Calculations on Li2PdIn in F-43m with rev-vdW-DF2 yield an atomic volume of 16 A^3/atom.
Calculations on rutile MgF2 in P42/mnm with HSE06@PBE yield a calculated band gap E_g of 9.3 eV. In experiments on it, the band gap is 12.2 eV.
Calculations on fcc Ag with PW91 yield an electronic density of states near the Fermi level (within about 0.4 eV) of 0.272 states/eV per atom, a polarization-averaged intraband plasma energy of 8.992 eV and a product of resistivity and electron mean free path, averaged over directions of 8.691 10⁻¹⁶ Ω m². As measured, Ag (Fm-3m) has a plasma energy of 9.01 eV (Drude fit by eye to infrared optical constants).
Calculations on zinc-blende GaAs in F-43m (at 1 GPa) with PET-OMAD-S (machine-learned potential) yield a mean phonon thermal conductivity κ_ph at a temperature of 300 K of 33.10 W m⁻¹ K⁻¹ and a mean κ_lat of the monoisotopic crystal at T = 300 K of 33.71 W m⁻¹ K⁻¹. In experiments on GaAs (F-43m) at ambient pressure, the thermal conductivity is 46 W/(m K) (typical value).
With DFT (r2SCAN), we obtain for TaGe in P63/mmc a calculated density of 9.676 g cm⁻³, a mean nearest-neighbor separation of 2.542 Å, a lattice constant a of 4.446 Å, a c-axis length of 5.084 Å and a ⟨d⟩ from the Ta site to its 4 NNs of 2.554 Å.
Calculations on antifluorite Li2S (+4.5% shear strain between [110] and [001]) with GW (G0W0 from PBE) yield a calculated band gap E_g of 4.9 eV.
Calculations on Ti2CGe MAX phase in P63/mmc with DFT (PBEsol) yield an electronic density of states near the Fermi level (within about 0.2 eV) of 0.389 states/eV per atom.
Calculations on tetragonal TiH2 (at 6 GPa) with r2SCAN+rVV10 yield an electronic density of states near the Fermi level (within about 0.2 eV) of 0.286 states/eV per atom.
With DFT (PBE), we obtain for rock-salt KCl in Fm-3m a polycrystalline shear modulus in the Voigt-Reuss-Hill approximation of 9.42 GPa, a polycrystalline Young's modulus (Hill) of 23.85 GPa, a stiffness matrix element C11 of 38.05 GPa, a stiffness matrix element C12 of 6.35 GPa and a stiffness matrix element C44 of 6.56 GPa. As measured, KCl (Fm-3m) has a shear modulus of 9.6 GPa (polycrystal, 298 K), a Young's modulus of 24.25 GPa (NaCl structure, polycrystal, 298 K, Voigt-Reuss-Hill average of single-crystal constants, from single-crystal elastic constants), a C11 of 40.9 GPa (single crystal, 298 K, adiabatic), a C12 of 6.9 GPa (sylvite, single crystal, 298 K) and a C44 of 6.25 GPa (rocksalt).
With DFT (r2SCAN), we obtain for Ti2CN in P-6m2 an electronic density of states near the Fermi level (within about 0.2 eV) of 0.350 states/eV per atom, a ⟨v_F⟩ of 4.608 10⁵ m/s, a polarization-averaged intraband plasma energy of 4.304 eV, an intraband plasma energy for polarisation parallel to the basal plane of 3.244 eV, a c-axis unscreened plasma energy of 5.876 eV and a product of resistivity and electron mean free path, averaged over directions of 13.29 10⁻¹⁶ Ω m².
Calculations on hcp Re in P63/mmc with DFT (PBEsol) (remark: without LO-TO splitting) yield a maximum zone-center phonon frequency (no LO-TO splitting) of 117 cm-1.
Calculations on zinc-blende GaP in F-43m (-3% biaxial strain in the (111) plane, other dimensions held) with MACE-MPA-0 (machine-learned potential) yield an E(ε) − E(0) of 23.53 meV atom⁻¹ and an average in-plane stress (tensile positive) of -6.363 GPa.
Calculations on rock-salt MgSe in Fm-3m with DFT (PBE) yield a CBM effective mass of 0.29 m0.
Calculations on tetragonal BaWO4 with PET-OMAD-S (machine-learned potential) yield a bulk modulus K of 60 GPa. Experiment gives BaWO4 (I41/a) a bulk modulus of 57 GPa (scheelite, powder x-ray diffraction under pressure).
With DFT (PBEsol), we obtain for V3N in P6322 an atomic volume of 11 A^3/atom.
Calculations on AlB2-type TiB2 in P6/mmm with DFT (PBEsol) yield a λ of 0.115 and an average distance an electron travels between collisions at 300 K of 41.09 nm.